First-principles data

r2SCAN gives Y2TiAl3 (R-3m) a volume per atom of 21 Å^3/atom. r2SCAN+D3 gives BiCdO2Br (I4mm) a volume per atom of 19 Å^3/atom. r2SCAN predicts that BaCaCdBiAs (Cmc2_1) has a volume per atom of 33 Å^3/atom. r2SCAN+rVV10 predicts that LiYMgBr6 (P312) has a volume per atom of 28 Å^3/atom. r2SCAN predicts that Pt7Ag (Fm-3m) has a volume per atom of 15 Å^3/atom. r2SCAN gives Sm2CuCoO6 (R-3) a volume per atom of 11 Å^3/atom. r2SCAN+rVV10 gives GaZrS3 (R3m) a volume per atom of 22 Å^3/atom. r2SCAN predicts that BaZn2S3 (P-4m2) has a volume per atom of 22 Å^3/atom. r2SCAN+rVV10 gives NH4NaI2 (F-43m) a volume per atom of 18 Å^3/atom. PBE gives Li2SrTl (Fm-3m) a volume per atom of 25 Å^3/atom. r2SCAN+rVV10 predicts that Cs4RbVO4 (I4_1/a) has a volume per atom of 48 Å^3/atom. r2SCAN predicts that Hf3Zr3PdBi2 (P-62m) has a volume per atom of 22 Å^3/atom. PBE gives KGeClF2 (P21/m) a volume per atom of 24 Å^3/atom. r2SCAN gives LaCo2NiB2 (Cmmm) a volume per atom of 12 Å^3/atom. r2SCAN predicts that NaCaBO3 (P213) has a volume per atom of 14 Å^3/atom. r2SCAN predicts that Na2Ti4O9 (C2/m) has a volume per atom of 12 Å^3/atom. r2SCAN predicts that YPd2Be3 (Amm2) has a volume per atom of 14 Å^3/atom. r2SCAN+rVV10 gives BaGaGeH (P3m1) a volume per atom of 21 Å^3/atom. r2SCAN gives Li2O2 (Pmmn) a volume per atom of 8 Å^3/atom. Measurements on Li2O2 (P63/mmc) find a volume of 8.47 Å³/atom (diffraction). optB86b-vdW predicts that AgAuCl2 (C2/m) has a volume per atom of 24 Å^3/atom. PBE predicts that CsSbTe2 (R-3m) has a volume per atom of 41 Å^3/atom. r2SCAN+rVV10 predicts that NaAlSiO4 (P2_1/c) has a volume per atom of 14 Å^3/atom. In the lab, NaAlSiO4 (P32) shows a volume of 13.44 Å³/atom (300 K, diffraction). r2SCAN+rVV10 gives Li5Si2 (R-3m) a volume per atom of 14 Å^3/atom. r2SCAN gives SrPb2S3 (P-3m1) a volume per atom of 27 Å^3/atom. r2SCAN gives Ti2AlO (P63/mmc) a volume per atom of 13 Å^3/atom. r2SCAN predicts that BeB2N2 (R-3m) has a volume per atom of 7 Å^3/atom. r2SCAN gives Nb6ReRh (Pm-3) a volume per atom of 17 Å^3/atom. r2SCAN gives LiPdCuSi (F-43m) a volume per atom of 12 Å^3/atom. r2SCAN+U gives Li2VO3 (Cmcm) a volume per atom of 10 Å^3/atom. HSE06 gives HfSnS3 (Pnma) a volume per atom of 25 Å^3/atom. In experiments on it, the volume is 23.42 Å³/atom (diffraction). r2SCAN gives LuGaF6 (R-3) a volume per atom of 15 Å^3/atom. HSE06 predicts that BiGaO3 (Cmc2_1) (ISPIN = 1) has a volume per atom of 15 Å^3/atom.